Computed values

manganese gallium selenide (I-4, #82); v2-sregTM; largest on-site spin moment 4.312 Bohr magnetons [experiment: ordered moment = 4.8 μB (for Mn, neutron powder diffraction at 4.2 and 3 K)]